DFT results

crystal	symmetry	case	expt.	method	result
Sr3Al2O6	I4/mmm	-	-	r2SCAN	frequency of the lowest Γ-point optical mode (negative values denote imaginary frequencies) 95.04 cm-1; isotropic average of the lattice thermal conductivity tensor at room temperature 8.828 W/m-K; in-plane (⊥ c) lattice thermal conductivity at room temperature 10.06 W/m-K; lattice thermal conductivity in the c direction at room temperature 6.372 W/m-K; lattice thermal conductivity (κxx + κyy + κzz)/3 at room temperature with one isotope per element 8.858 W/m-K
Sc2Se2Te	No. 71	biaxially strained by +1% in the (100) plane	-	GW (G₀W₀@r2SCAN)	calculated band gap 1.85 eV
Zr2AgAl2	No. 127	-	-	PBEsol	frequency of the lowest Γ-point optical mode (negative values denote imaginary frequencies) 73.06 cm-1; e-ph resistivity at room temperature (I ∥ ab) 65.52 uOhm cm; c-axis ρe-ph at room temperature 32.79 uOhm cm; electron-phonon coupling strength λ 0.279; mean free path le of conduction electrons at room temperature 6.493 nm
Au3BiSe4	No. 12	-	-	PBEsol	calculated band gap 0.00 eV
TiPtS2Se2	No. 164	-	-	r2SCAN+D3(BJ)	atomic volume 20.6 Å3/atom
B7NP6	No. 119	-2.4% strain applied along the [001] axis	-	AM05	calculated lowest direct bandgap 0.396 eV
Au2AgZn	No. 123	external pressure of 16 GPa	-	HSE06	calculated band gap 0.00 eV
Sc2ZrRu3Si3	No. 38	-	-	PET-MAD-S 1.6 (machine-learned potential)	atomic volume 15.6 Å3/atom
Ga3AlN3As	No. 156	-	-	PBEsol	atomic volume 13.6 Å3/atom
LiIrTe2	No. 166	-	-	BEEF-vdW	single-crystal elastic constant C13 25.54 GPa; single-crystal elastic constant C33 44.68 GPa; single-crystal elastic constant C44 12.02 GPa; Poisson's ratio from the Hill-averaged bulk and shear moduli 0.301; longitudinal sound velocity vl (polycrystalline) 3.027 km s⁻¹; transverse wave speed cT in a polycrystalline solid 1.615 km s⁻¹
ZrHf2NbN4	No. 123	-	-	r2SCAN	mass per unit volume 10.76 g/cm3; mean nearest-neighbour distance 2.229 Å; unit cell dimension a 3.190 Å; lattice parameter c 9.054 Å; mean distance between the hafnium site and the 6 closest atoms 2.259 Å
V4In2CO	No. 164	-	-	PBEsol	calculated band gap 0.00 eV
NaRbSe	P4/nmm	-	-	rMS-RPBEl	atomic volume 38.4 Å3/atom
AlB2-type MgB2	P6/mmm	+1.5% uniaxial strain along [11-20]	unstrained MgB2 (hexagonal AlB2-type, P6/mmm): a = 3.085, c = 3.518 Å (single crystal, single-crystal X-ray diffraction); unstrained MgB2 (hexagonal, P6/mmm): density 2.57 g/cm³ (298 K)	r2SCAN	lattice parameter c 3.514 Å; mass per unit volume 2.630 g/cm3; mean nearest-neighbour distance 2.011 Å; minimum first-shell distance around Mg 2.491 Å; first-shell Mg bond distance (max.) 2.509 Å; avg. transverse strain εT -0.132 %
Sc2CdO4	R3m	-	-	r2SCAN	electron effective mass m* 0.50 m_e
Bi4Sb2S3	No. 164	-	-	rVV10	orientationally averaged effective hole mass (harmonic average) 0.212 m_e; polycrystalline shear modulus in the Voigt-Reuss-Hill approximation 23.83 GPa; E_VRH 60.34 GPa; single-crystal elastic constant C11 89.64 GPa; single-crystal elastic constant C12 27.43 GPa